Computed values

1. MoW5 [Cmmm, #65], (0 1 0) surface, 8.9 Å thick: r2SCAN density of states within about 0.2 eV of the Fermi level 0.616 states/eV per atom
2. MoCrCN [P-6m2, #187], (11-20) surface, 5.5 Å thick: PBE (remark: doubtful) density of states within about 0.2 eV of the Fermi level 0.865 states/eV per atom
3. ordered Si1.5Ge0.5C [Imm2, #44], (1 0 0) surface, 4.9 Å thick: LDA density of states within about 0.2 eV of the Fermi level 0.530 states/eV per atom
4. IrCuGe2 [Pnnm]: PW91 density of states within about 0.2 eV of the Fermi level 0.357 states/eV per atom
5. fcc scandium, (1 1 1) surface, 8.1 Å thick: PBEsol density of states within about 0.2 eV of the Fermi level 2.390 states/eV per atom
6. AlGaNP [R3m, #160]: PBE+D3(BJ) density of states within about 0.2 eV of the Fermi level 0.156 states/eV per atom, mean Fermi velocity 4.746 10⁵ m/s
7. Co3Pd [Imm2]: LDA density of states within about 0.2 eV of the Fermi level 0.920 states/eV per atom, mean Fermi velocity 3.230 10⁵ m/s, spin polarisation near the Fermi level -68.42 %, largest spin moment on one atom 1.687 μB
8. Au4V [I4/m, #87]: rSCAN density of states within about 0.2 eV of the Fermi level 0.599 states/eV per atom, spin polarisation near the Fermi level 50.30 %, largest spin moment on one atom 2.098 μB [measured: ordered moment 1 μB (for V, pulsed-field magnetization)]
9. Sr-122 (SrFe2As2) [I4/mmm, #139], (1 0 1) surface, 11.3 Å thick: PBE (remark: doubtful) density of states within about 0.2 eV of the Fermi level 1.140 states/eV per atom
10. ordered PtS0.5Se1.5 [Pm, #6]: LDA density of states within about 0.2 eV of the Fermi level 0.203 states/eV per atom
11. B2 RuTi, (1 1 0) surface, 6.5 Å thick: PBEsol density of states within about 0.2 eV of the Fermi level 0.751 states/eV per atom
12. PbTi3 [P63/mmc, #194]: r2SCAN density of states within about 0.2 eV of the Fermi level 1.108 states/eV per atom
13. SnGe2 [P3m1, #156]: PBEsol density of states within about 0.2 eV of the Fermi level 0.068 states/eV per atom
14. TiPdSi2 [P21/m], (010) surface, 7.0 Å film: WC density of states within about 0.2 eV of the Fermi level 0.601 states/eV per atom
15. Mn2CoFe [F-43m, #216], (1 1 0) surface, 4.0 Å thick: r2SCAN+rVV10 (remark: doubtful) density of states within about 0.2 eV of the Fermi level 0.661 states/eV per atom, spin polarisation near the Fermi level -55.44 %
16. froodite (PdBi2): PBE density of states within about 0.2 eV of the Fermi level 0.357 states/eV per atom
17. Sn2TiSSe5 [Cm, #8]: PBE+D3(BJ) density of states within about 0.2 eV of the Fermi level 0.254 states/eV per atom
18. Y4AgHg2In [R-3m], (11-20) surface, 10.3 Å film: r2SCAN density of states within about 0.2 eV of the Fermi level 0.917 states/eV per atom
19. Ta2BP, (11-20)-oriented slab, with a thickness of about 8 Å, orientation given in the ordered crystal's own axes: r2SCAN+SOC density of states within about 0.2 eV of the Fermi level 0.496 states/eV per atom
20. germanium diselenide (GeSe2) [P-3m1, #164], free-standing 2D crystal, 1 monolayer: rev-vdW-DF2 density of states within about 0.2 eV of the Fermi level 0.332 states/eV per atom
21. niobium monoboride (NbB), (001)-oriented slab, around 8 angstroms thick, outermost niobium swapped out for vanadium: LDA (remark: doubtful) density of states within about 0.2 eV of the Fermi level 0.334 states/eV per atom
22. FeCo2Ni3 [P4mm], (110) surface, 6.9 Å film: AM05 density of states within about 0.2 eV of the Fermi level 1.270 states/eV per atom, spin polarisation near the Fermi level -71.81 %, largest spin moment on one atom 2.999 μB
23. PtRh [P4/mmm, #123], (1 1 0) surface, 11.6 Å thick: PBE density of states within about 0.2 eV of the Fermi level 1.778 states/eV per atom
24. orthorhombic NiTiSi, (0 0 1) surface, 13.9 Å thick: r2SCAN density of states within about 0.2 eV of the Fermi level 0.608 states/eV per atom